Computed values

formula & space group & theory & volume [Å³/atom] & expt. \\
\hline
GaPtFe2 & F-43m & r2SCAN meta-GGA & 13.3 & - \\
VP & I4_1md & r2SCAN meta-GGA & 13.2 & VP (P63/mmc): volume 13.62 Å³/atom (diffraction) \\